Simulation summary

r2SCAN gives interstitial H in Lu27In7ZrN35 (space group P3) a binding energy of one added H atom of -0.36 eV, a volume that one added H atom takes up of 0.0 Å³ and a change of the cell's net moment with one H atom added of 0.00 μB.
r²SCAN+rVV10 gives ScO(NO3) (space group I4/m) a calculated band gap of 3.18 eV.
r2SCAN gives Fe4CoAs4 (space group I4/m, tetragonal) a volume of 14.9 Å³ per atom.
r2SCAN gives tau-boride Ni21Sn2B6 a volume of 9.9 Å³ per atom.
PBEsol predicts that NdThNi4(20-23) surface (space group P6/mmm, hexagonal) (spin-unpolarized) has a work function of 3.33 eV.
r2SCAN predicts that Mg31Pd2Zr15O64 (space group P1) has a calculated band gap of 1.28 eV.
r²SCAN+U gives Sr2Fe2GeO7 (space group P21) a calculated band gap of 3.19 eV.
r²SCAN+rVV10 gives Nb2O3(SO4)2 (space group R32, rhombohedral) a shear modulus of 35 GPa and a Young's modulus of 83 GPa.
HSE06 gives Y2Hf2O7 (space group Ama2, orthorhombic) a static permittivity of 21.6.
r2SCAN gives Na3C2As (space group P3m1) an energy of formation of -0.30 eV per atom.
r2SCAN predicts that HfAlSi(010) surface (space group Cmcm, orthorhombic) has a work function of 4.06 eV.
G0W0 with spin-orbit coupling gives Sn2Te5 (space group C2/m, monoclinic) a calculated band gap of 0.41 eV.
a fit to the RPA's screening (on r²SCAN's bands) gives BiBO3 (space group P21/c, monoclinic) an inverse range of the screening of 1.33 Å⁻¹.
HSEsol gives Al32Sn15Te16Se (space group P-4) a density of 4.20 g/cm³ and an energy above competing phases of 110 meV/atom.
r2SCAN predicts that a neutral N vacancy in ZrAlCN (space group P3m1) has a change of the net moment by a vacancy of 0.67 μB.
r2SCAN predicts that HfTa (space group P4/nmm, tetragonal) has a calculated band gap of 0.00 eV.
r2SCAN predicts that Sc2ZrN3(110) surface (space group I4/mmm, tetragonal) has a work function of 2.12 eV.
r2SCAN predicts that eulytite (Bi4Si3O12) has a mean electron mass of 1.98 electron masses.
r²SCAN+rVV10 gives Ba4ZrAs4 (space group P42/nmc, tetragonal) a density of 4.93 g/cm³, an energy above competing phases of 3 meV/atom and a cohesive energy of 4.37 eV/atom.
r²SCAN+rVV10 gives CsTaNiAs2 (space group I-4m2, tetragonal) a volume of 24.3 Å³ per atom.
r²SCAN+U gives a (021) slab of Fe3V2O8(AsO4) (space group Cmcm, orthorhombic) (remark: may be polar) a surface energy of 0.89 J/m².
r2SCAN predicts that LuGe (space group Cmcm) has a volume of 20.9 Å³ per atom.
r²SCAN+rVV10 predicts that KHf12B16Bi7 (space group Pm, monoclinic) has a bulk modulus of 61 GPa.
HSEsol gives Mg12Cd5Zn12GeSe30 (space group Cm, monoclinic) a volume of 24.9 Å³ per atom.
r2SCAN gives Cu9Au2Ge (space group P4/mmm) a net moment of 0.00 μB per atom.
HSE06 predicts that 3R-CuRhO2 has a calculated band gap of 2.25 eV. Experiment gives it a band gap of 1.9 eV (3-layer polytype, powder, absorption edge in diffuse reflectance).
r2SCAN gives AcThB4C2(0001) surface (space group R-3m, rhombohedral) a surface energy of 1.31 J/m².
r2SCAN predicts that YZrN2 (space group P4/nmm, tetragonal) has an energy above competing phases of 45 meV/atom and a states at Fermi level of 0.23 per eV per atom.
r²SCAN+rVV10 predicts that Zn2BeS3 (space group Cc) has a shear modulus of 44 GPa and a Young's modulus of 114 GPa.
r2SCAN gives Ruddlesden-Popper Sr2ZrO4 (space group I4/mmm, tetragonal) (remark: no self-trapped carrier was found) an electron self-trapping energy of 0.00 eV and a self-trapping energy of an electron on a metal or metalloid of 0.00 eV.
HSE06 gives Ca3V2O8 (space group I4122) a calculated band gap of 4.81 eV. Measurements on Ca3V2O8 (R3c) find an optical gap of 3.5 eV (fundamental absorption boundary, optical absorption).
r2SCAN gives ordered Mg0.75Zn1.25PtO4(101) surface (space group P2/m, monoclinic) a surface energy of 1.35 J/m².